δ-titanium hydride was studied in r²SCAN, where its volume equals 7 Å³/atom. In experiments on it, the volume is 7.25 Å³/atom (diffraction). ordered PbS₀.₂₅Se₀.₇₅ (Pmm2) was studied in vdW-DF-cx (remark: doubtful), where its mean electron effective mass equals 0.14 m_e.